Computed values

delafossite copper indium oxide [R-3m] | DFT (r2SCAN) | volume 14 Å³ per atom; vs measured: volume 13.60 Å³/atom (diffraction)
sodium bismuth fluoride [P3] | DFT (r2SCAN) | density 6.50 g/cm³ | energy above competing phases -24 meV/atom | cohesive energy 3.91 eV/atom
Ba3H2Cl4 [P21/m] | r2SCAN+rVV10 | volume 27 Å³ per atom
silver antimony sulfide [Fd-3m] | r2SCAN+rVV10 | magnetic moment 0.0 μB per atom